formula  space group  system  experiment  theory  remark  result
Ba₃As₂S₈  #164  under biaxial strain of +1.5% in the (0001) plane  -  r2SCAN  -  average volume per atom 27.7 Å^3/atom
Ga₂Co₄FeMn  #160  under biaxial strain of +3.6% in the (112̄0) plane  -  r2SCAN  -  average volume per atom 12.1 Å^3/atom
Fe4TiSnO8  I-4m2  -  -  PBE+U  -  lattice constant a 6.226 Å; c 8.619 Å
RhTi₂  #139  -  -  optB86b-vdW  doubtful: it includes the strain energy of another functional's geometry  formation enthalpy -0.63 eV/atom
PuGe  #62  -  -  HSE06  -  theoretical Eg 0.00 eV
CaMgRb₂F₆  #225  -  -  PBEsol  -  Voigt–Reuss–Hill shear modulus 35.32 GPa; Young's modulus (Voigt–Reuss–Hill average) 89.03 GPa; elastic constant C11 121.8 GPa; elastic constant C12 32.00 GPa; elastic constant C44 30.06 GPa
C₈H₆BrN  #2  -  volume = 12.22 Å³/atom (296 K, diffraction)  rVV10  -  average volume per atom 11.3 Å^3/atom
ordered Ge₂.₅Si₀.₅C₂  #8  -  -  PET-MAD-S 1.6 (machine-learned potential)  -  lowest optical-branch frequency at the BZ center (negative for an imaginary mode) 18.03 cm^-1
MnTlOSe  #129  -  -  PBEsol  -  formation enthalpy -0.53 eV/atom
Cu₇MgS₅Se₃  #156  -  -  r2SCAN  -  electronic DOS in a window of about ±0.4 eV centered on the Fermi energy 0.754 states/eV per atom
YOI  #129  -  -  HISS  -  theoretical Eg 4.80 eV
C₁₀H₁₂N₂  #9  at 1 GPa  -  r²SCAN+D3(BJ)  -  theoretical direct band gap 3.016 eV
pyrochlore SnPbO₃  -  at 6 GPa  SnPbO3 (Fd-3m) at ambient pressure: volume = 15.39 Å³/atom (diffraction)  HSE06  -  average volume per atom 14.3 Å^3/atom
Mg2Sn3ZnO6  Pm  -  -  rev-vdW-DF2  -  formation enthalpy -1.77 eV/atom
ReTiTe₄  #164  -  -  rev-vdW-DF2  -  electronic DOS in a window of about ±0.4 eV centered on the Fermi energy 0.701 states/eV per atom
SnPbSe₂  #38  +2% uniaxial deformation along [010], cell otherwise fixed  -  r²SCAN+rVV10  -  mean nearest-neighbour distance 2.755 Å; minimum distance from Pb to its nearest neighbors 2.848 Å; largest Pb–ligand distance in the first coordination shell 3.081 Å
Sr3WO6  C2/m  -  -  evGW@r²SCAN  -  absorption edge at α = 10 μm⁻¹ 6.060 eV; reflectance (589 nm) 10.08 %; index of refraction n for 589 nm light 1.931; k at 589 nm 0.000; index of refraction n for 193 nm light 2.827; k at 193 nm 0.596
ordered GaTe₀.₂₅Se₀.₇₅  #8  +2.4% uniaxial deformation along [010], cell otherwise fixed  -  HSE06+D3(BJ)  -  theoretical Eg 1.35 eV
InAl3BAs5  R3m  -  -  r²SCANh  -  theoretical direct band gap 0.342 eV
MnCrAs  #129  -  -  revTPSS  doubtful  formation enthalpy -0.15 eV/atom
ZnHg₂La  #225  -  -  r2SCAN  doubtful  electronic DOS in a window of about ±0.2 eV centered on the Fermi energy 0.360 states/eV per atom; average vF 9.951 10⁵ m/s
Ru₅Ir₄  #139  -  -  PET-OMat-S (machine-learned potential)  -  average volume per atom 14.1 Å^3/atom
PbZn₈  #139  -  -  LDA  -  electronic DOS in a window of about ±0.2 eV centered on the Fermi energy 0.288 states/eV per atom
Zn₃Hg₃Se₄Te₂  #8  +1.6% biaxial strain in (100), no Poisson relaxation  -  SG4  -  E_strain 4.549 meV per atom; mean in-plane stress (negative in compression) 1.688 GPa